Computed values

Zr$_{3}$Te$_{2}$S$_{4}$ (P3m1); r2SCAN+rVV10; volume: 25.5 Å³ per atom
HfSnS3 (Pnma); r2SCAN+rVV10; volume: 23.7 Å³ per atom [experiment: volume = 23.42 Å³/atom (diffraction)]
Sr$_{8}$Hg$_{8}$OS$_{15}$ (P1); HSEsol; volume: 26.6 Å³ per atom
Gd$_{2}$PdAl$_{3}$ (P2$_{1}$/m); r²SCAN; volume: 21.1 Å³ per atom
half-Heusler ZrRuSb; r²SCAN; volume: 21.0 Å³ per atom
BaIrO3 (C2/c); r²SCAN; volume: 13.7 Å³ per atom [experiment: BaIrO3 (Pm-3m): volume = 13.79 Å³/atom (diffraction)]
NbF4 (I4/mmm); r2SCAN+rVV10; volume: 13.1 Å³ per atom
ABW-type CsFeSiO$_{4}$; r2SCAN+U; volume: 17.4 Å³ per atom
NiMn$_{2}$S$_{4}$ (Imma); r²SCAN; volume: 17.6 Å³ per atom
ScIn$_{15}$Te$_{8}$Se$_{16}$ (Cm); HSEsol; volume: 34.0 Å³ per atom
Ca$_{3}$Bi$_{2}$Ge$_{3}$O$_{12}$ (Ia$\bar{3}$d); r²SCAN; volume: 13.7 Å³ per atom
EuZnIn3 (I4mm); r2SCAN+rVV10; volume: 24.6 Å³ per atom
Mg$_{3}$ZnS$_{4}$ (Pmn2$_{1}$); r²SCAN; volume: 21.9 Å³ per atom
TlBiSe2 (R-3m); r²SCAN; volume: 30.2 Å³ per atom
Sc$_{15}$VC$_{8}$ (P3m1); GGA-PBEsol; volume: 17.0 Å³ per atom
Li3PS4 (Pmn21); r2SCAN+rVV10; volume: 19.4 Å³ per atom
Sc6Ni2Ge (Immm); r²SCAN; volume: 19.5 Å³ per atom
KTaO3 (Pm-3m), no spin; r2SCAN+rVV10; volume: 12.6 Å³ per atom [experiment: KTaO3 (Pm-3m): volume = 12.69 Å³/atom (298 K, diffraction)]
ScGaN$_{2}$ (Pmc2$_{1}$); r²SCAN; volume: 12.8 Å³ per atom
Bi2SbTe2 (C2/m); r2SCAN+D4; volume: 34.2 Å³ per atom
Sn$_{4}$As$_{3}$ (R$\bar{3}$m); r2SCAN+rVV10; volume: 24.9 Å³ per atom [experiment: volume = 24.76 Å³/atom (diffraction)]
Na$_{2}$Si$_{2}$O$_{5}$ (Pna2$_{1}$); r²SCAN; volume: 12.9 Å³ per atom [experiment: volume = 13.07 Å³/atom (diffraction)]
B$_{6}$O (R$\bar{3}$m); r²SCAN; volume: 7.3 Å³ per atom [experiment: volume = 7.37 Å³/atom (diffraction)]
BaCu4As2 (R-3m); r²SCAN; volume: 17.8 Å³ per atom [experiment: volume = 18.09 Å³/atom (diffraction)]
LaNi$_{3}$PdGa (P2/m); r²SCAN; volume: 15.5 Å³ per atom
Li$_{2}$GeO$_{3}$ (Cmc2$_{1}$); HSE; volume: 10.6 Å³ per atom [experiment: volume = 10.66 Å³/atom (diffraction)]
NdDy (R3m); r2SCAN+rVV10; volume: 33.3 Å³ per atom
CaB$_{2}$C$_{6}$ (P6/mmm); r²SCAN; volume: 11.5 Å³ per atom
La2Zn5Al (Cmcm); r²SCAN; volume: 21.0 Å³ per atom
TiNiZn2 (F-43m); r²SCAN; volume: 13.1 Å³ per atom
Cd$_{5}$TeSe$_{4}$ (R3m); r2SCAN+rVV10; volume: 29.6 Å³ per atom
AgAlTeS (I2$_{1}$2$_{1}$2$_{1}$); r²SCAN; volume: 25.6 Å³ per atom